DFT results

r²SCAN, from the Fermi surface predicts that SrSn (#63) has an average plasma frequency ωp of 2.53 eV.
r²SCAN, from the Fermi surface predicts that RhSn2 (I4/mcm) has an average plasma frequency ωp of 5.01 eV.
r²SCAN+rVV10, from the Fermi surface predicts that Y3RhSi3 (#12) has an average plasma frequency ωp of 2.22 eV.
r²SCAN, from the Fermi surface predicts that Y3Pa2Ir2 (C2) has an average plasma frequency ωp of 1.30 eV.
r²SCAN+rVV10, from the Fermi surface gives LaCuP2 (P4/nmm) an average plasma frequency ωp of 5.00 eV.
r²SCAN, from the Fermi surface predicts that Mn2AuHg (#225) has an average plasma frequency ωp of 5.66 eV.
r²SCAN, from the Fermi surface gives SrCu2P2 (#139) an average plasma frequency ωp of 2.49 eV.
r²SCAN+rVV10, from the Fermi surface predicts that La2Ge2Br (#141) has an average plasma frequency ωp of 2.46 eV.
r²SCAN, from the Fermi surface predicts that Co2GeSi (#4) has an average plasma frequency ωp of 0.93 eV.
r²SCAN, from the Fermi surface gives La2C2I (#62) an average plasma frequency ωp of 2.65 eV.
r²SCAN+rVV10, from the Fermi surface predicts that V2ZnGa4 (#127) has an average plasma frequency ωp of 1.51 eV.
r²SCAN+rVV10, from the Fermi surface predicts that TaS2 (#12) has an average plasma frequency ωp of 2.23 eV. In experiments on TaS2 (P63/mmc), the plasma energy is 2.98 eV (roughly, in the basal plane, from the integrated optical conductivity, on a single crystal).
r²SCAN, from the Fermi surface predicts that RaBa3N (Cmcm) has an average plasma frequency ωp of 1.76 eV.
r²SCAN, from the Fermi surface gives La2CCl (P63/mmc) an average plasma frequency ωp of 3.31 eV.
r²SCAN, from the Fermi surface gives CaNiSn (#62) an average plasma frequency ωp of 3.70 eV.
r²SCAN, from the Fermi surface gives Chevrel-phase AgMo6S8 an average plasma frequency ωp of 1.72 eV.
r²SCAN, from the Fermi surface gives Y5In2As (#63) an average plasma frequency ωp of 1.23 eV.
r²SCAN, from the Fermi surface predicts that TiTa2Re (Fm-3m) has an average plasma frequency ωp of 4.49 eV.
r²SCAN, from the Fermi surface predicts that YCo2Ge2 (#139) has an average plasma frequency ωp of 3.91 eV.
r²SCAN, from the Fermi surface predicts that Ag7BiO8 (#225) has an average plasma frequency ωp of 4.61 eV.
r²SCAN+rVV10, from the Fermi surface gives Zr2P3Se (#99) an average plasma frequency ωp of 4.77 eV.
r²SCAN+rVV10, from the Fermi surface gives Ti3Mo3Ge2 (#155) an average plasma frequency ωp of 2.50 eV.
r²SCAN, from the Fermi surface predicts that Ta6NbAl (#24) has an average plasma frequency ωp of 2.50 eV.
r²SCAN+rVV10, from the Fermi surface gives Tl2Ni3IrTe6 (#164) an average plasma frequency ωp of 2.54 eV.